crystal, space group, case, theory, volume [Å³ per atom], experiment
Co1 Si1 Ta4, I422, +0.8% uniaxial deformation along [110], DFT (PBEsol), 15.5, -
Ba3 O6 W1, R3̄, -, r2SCAN meta-GGA, 18.5, -
SrIn5, P6/mmm, -, MACE-MPA-0 (machine-learned potential), 28.6, -
SiS2, Pnnm, -, DFT (PBEsol), 16.6, SiS2 (I-42d): volume = 21.34 Å³/atom (diffraction)